Crystal; Space group; System; Functional; Remark; Result; experiment
BiSbSTe2; #160; freestanding sheet, 2-layer-thick film; r²SCAN+D3(BJ); doubtful; ionization potential 4.9 eV; -
AlBN2; P3m1; (11-20) surface, 5.7 Å film; PET-OMAD-S+D3(BJ) (machine-learned potential); -; surface energy 1.3 J/m²; -
PdSe2; #205; (1 0 0) slab, t_film = 6.3 Å; PW91; -; calculated band gap 0.0 eV; bulk PdSe2 (layered pentagonal, Pbca): band gap 0.49 eV (300 K, photoconductor spectral response)
tetragonal rutile SnO2; -; (1 0 1) slab, t_film = 10.8 Å; HSE06@PBE; -; electron affinity 6.6 eV; SnO2 (P42/mnm): electron affinity 4.8 eV
AgInSe2; #129; (1 0 0) slab, t_film = 7.9 Å; r²SCAN; -; ionization potential 4.8 eV; -
ScAu2; #139; (0 0 1) slab, t_film = 8.8 Å; GGA-PBE; -; surface energy 1.4 J/m²; -
PtAu; P-6m2; (11-20) surface, 7.0 Å film; GGA-PBEsol; -; density of states within about 0.2 eV of the Fermi level 0.748 states/eV per atom; -
Hf2Ti2AlN3; P63/mmc; As substituting for N (next to 6 Hf), 5.56% As; r²SCAN; -; "lattice constant a 3.134 Å; lattice constant c 24.15 Å; mean distance from the doped site to its 6 nearest neighbours 2.479 Å; change in volume per atom 2.896 %"; -
GaAlO3; R-3; (0001) surface, 8.9 Å film; WC; -; ionization potential 6.6 eV; -
ordered BaI1.25Cl0.75; #6; -; GGA-PBEsol; -; calculated band gap 3.4 eV; -
ordered Si0.5Sn0.5; #1; neutral H at an interstitial site, 32-atom supercell; r²SCAN; -; density of states within about 0.4 eV of the Fermi level 0.115 states/eV per atom; -
PdNi3Si4; #11; -; GGA-PBE; -; formation energy -0.5 eV per atom; -